formula & symmetry & system & functional & result & lab value \\
\hline
CaMn2Sb2 & P-3m1 & Pb substituting for Sb, 1 in 12 & DFT (PBE) & lattice parameter a 4.444 Å; length of lattice vector c 7.526 Å; average bond length at the dopant site (4 nearest neighbors) 2.767 Å; relative variation of the volume per atom 0.245 % & - \\
Ge4SeS3 & Cm, no. 8 & - & DFT (PBE) & lattice parameter a 11.23 Å; b 7.693 Å; length of lattice vector c 4.040 Å & - \\
SnGe5Si2 & P3m1 & - & DFT (PBEsol) & lattice parameter a 4.033 Å; length of lattice vector c 13.31 Å & - \\
M'-yttrium tantalate & - & - & DFT (PBEsol) & lattice parameter a 5.105 Å; b 5.422 Å; length of lattice vector c 5.287 Å; lattice parameter β (conventional cell) 96.73 ° & a = 5.11, c = 5.292 Å (XRD, on the paper's own axes) \\
PdTiMoS6 & Cm & - & PBE+D3(BJ) & lattice parameter a 11.38 Å; b 3.145 Å; length of lattice vector c 9.625 Å & - \\
NiGa2S4 & P-3m1 & - & rev-vdW-DF2 & lattice parameter a 3.618 Å; length of lattice vector c 12.00 Å; calculated density 3.982 g/cm³; ⟨dNN⟩ 2.282 Å; mean interlayer distance 12.00 Å & a = 3.625, c = 11.996 Å (FeGa2S4 type) \\
molybdenum diselenide (MoSe2) & - & sheet & DFT (PBE) & lattice parameter a 3.318 Å; ⟨dNN⟩ 2.541 Å; distance between the outermost atomic planes 3.339 Å; average distance between Se and its 3 nearest neighbours 2.541 Å & - \\
Ba2TiNbO6 & Cmmm, no. 65 & F on the O site (F_O) (next to 2 Ti), 1 in 18 & r2SCAN meta-GGA & lattice parameter a 8.086 Å; b 8.092 Å; length of lattice vector c 4.096 Å; average bond length at the dopant site (2 nearest neighbors) 2.225 Å; relative variation of the volume per atom 0.817 % & - \\
K6Cl5Br & P2/m & Rb substituting for K (site 4 of 4), 1 in 12 & DFT (PBE) & lattice parameter a 7.921 Å; b 4.569 Å; length of lattice vector c 11.20 Å; average bond length at the dopant site (6 nearest neighbors) 3.305 Å; relative variation of the volume per atom 1.262 % & - \\
HgZnS2 & P3m1, no. 156 & - & DFT (PBEsol) & lattice parameter a 3.948 Å; length of lattice vector c 6.578 Å & - \\
ZrMoN2 & P-6m2, no. 187 & Hf on the Zr site (Hf_Zr), 25% Hf & r2SCAN meta-GGA & lattice parameter a 2.984 Å; length of lattice vector c 5.662 Å; average bond length at the dopant site (6 nearest neighbors) 2.295 Å; relative variation of the volume per atom -0.558 % & - \\
IrPtCu2Al8 & C222, no. 21 & - & DFT (PBE) & lattice parameter a 4.996 Å; b 8.625 Å; length of lattice vector c 8.654 Å & - \\
GeSiN2O & P21, no. 4 & - & DFT (PBEsol) & lattice parameter a 5.390 Å; b 5.000 Å; length of lattice vector c 5.403 Å; calculated density 3.696 g/cm³; ⟨dNN⟩ 1.707 Å; lattice parameter β (conventional cell) 116.8 ° & - \\
GeSiO4 & I41md & - & DFT (PBE) & lattice parameter a 6.168 Å; length of lattice vector c 5.605 Å; calculated density 5.131 g/cm³; ⟨dNN⟩ 1.799 Å; shortest interatomic distance 1.774 Å & - \\
rock-salt zirconium mononitride & - & W on the Zr site (W_Zr), 1 in 16 & DFT (PBEsol) & lattice parameter a 4.534 Å; average bond length at the dopant site (6 nearest neighbors) 2.251 Å; relative variation of the volume per atom -1.185 % & - \\
PtPdSi & P-62m, no. 189 & - & DFT (PBEsol) & lattice parameter a 6.415 Å; length of lattice vector c 3.583 Å; calculated density 12.86 g/cm³; ⟨dNN⟩ 2.438 Å; average distance between Si and its 9 nearest neighbours 2.545 Å & - \\
alpha-Ta2C & P-3m1 & P substituting for C, 1 in 9 & DFT (PBEsol) & lattice parameter a 3.132 Å; length of lattice vector c 4.946 Å; average bond length at the dopant site (6 nearest neighbors) 2.339 Å; relative variation of the volume per atom 2.664 % & - \\
RuCoAl2 & Fm-3m & Cd substituting for Al, 1 in 16 & DFT (PBEsol) & lattice parameter a 5.847 Å; average bond length at the dopant site (8 nearest neighbors) 2.589 Å; relative variation of the volume per atom 1.708 % & - \\
PtNiGeSi & Pmn21, no. 31 & - & DFT (PBEsol) & lattice parameter a 3.542 Å; b 5.425 Å; length of lattice vector c 5.873 Å; calculated density 10.43 g/cm³; ⟨dNN⟩ 2.365 Å; shortest interatomic distance 2.328 Å & - \\
Ga2InSb3 & P3m1, no. 156 & Zn on the In site (Zn_In), 1 in 4 & DFT (PBEsol) & lattice parameter a 4.373 Å; length of lattice vector c 10.80 Å; average bond length at the dopant site (4 nearest neighbors) 2.596 Å; relative variation of the volume per atom -2.701 % & - \\
SnGe3 & R3m & As substituting for Ge (next to 1 Ge and 3 Sn), 1 in 21 & DFT (PBE) & lattice parameter a 4.249 Å; length of lattice vector c 20.91 Å; average bond length at the dopant site (4 nearest neighbors) 2.652 Å; relative variation of the volume per atom 0.862 % & - \\
CdZnTe2 & R3m, no. 160 & Al on the Cd site (Al_Cd), 14.3% Al & r2SCAN meta-GGA & lattice parameter a 4.473 Å; length of lattice vector c 22.02 Å; average bond length at the dopant site (4 nearest neighbors) 2.653 Å; relative variation of the volume per atom -0.091 % & - \\
InAl2N3 & P3m1 & Ga substituting for Al (site 3 of 4), 1 in 12 & DFT (PBE) & lattice parameter a 3.273 Å; length of lattice vector c 16.04 Å; average bond length at the dopant site (4 nearest neighbors) 2.012 Å; relative variation of the volume per atom 0.519 % & - \\
InAlZnO4 & R3m, no. 160 & Sn on the Al site (Sn_Al), 1 in 4 & DFT (PBE) & lattice parameter a 3.354 Å; length of lattice vector c 26.25 Å; average bond length at the dopant site (5 nearest neighbors) 2.080 Å; relative variation of the volume per atom 4.847 % & - \\
chalcopyrite zinc germanium arsenide & - & - & DFT (PBE) & lattice parameter a 5.763 Å; length of lattice vector c 11.33 Å & a = 5.672, c = 11.153 Å (chalcopyrite, 298 K) \\
HfMn3Fe3Ge6 & P2, no. 3 & - & DFT (PBEsol) & lattice parameter a 4.967 Å; b 7.979 Å; length of lattice vector c 4.985 Å; calculated density 9.143 g/cm³; ⟨dNN⟩ 2.487 Å; lattice parameter β (conventional cell) 119.5 ° & - \\
NiSbS & P213 & Al substituting for Ni, 1 in 8 & DFT (PBE) & lattice parameter a 6.013 Å; average bond length at the dopant site (6 nearest neighbors) 2.605 Å; relative variation of the volume per atom 2.865 % & - \\
Ti2CoNi3Si6 & Amm2 & - & DFT (PBEsol) & lattice parameter a 3.833 Å; b 11.05 Å; length of lattice vector c 7.699 Å & - \\
Pt2NCl & P-4m2, no. 115 & Br on the Cl site (Br_Cl), 1 in 8 & DFT (PBEsol) & lattice parameter a 3.040 Å; length of lattice vector c 6.556 Å; average bond length at the dopant site (4 nearest neighbors) 2.526 Å; relative variation of the volume per atom 0.938 % & - \\
zinc-blende ZnS & F-43m & Cu substituting for Zn, 6.25% Cu & r2SCAN meta-GGA & lattice parameter a 5.375 Å; average bond length at the dopant site (4 nearest neighbors) 2.289 Å; relative variation of the volume per atom -0.762 % & - \\
HfTiS4 & Cmmm, no. 65 & - & r2SCAN meta-GGA & lattice parameter a 8.385 Å; b 8.447 Å; length of lattice vector c 3.572 Å; calculated density 4.654 g/cm³; ⟨dNN⟩ 2.440 Å; shortest interatomic distance 2.400 Å & - \\
Sr2HfZrO6 & I4/m, no. 87 & - & DFT (PBEsol) & lattice parameter a 5.725 Å; length of lattice vector c 8.297 Å & - \\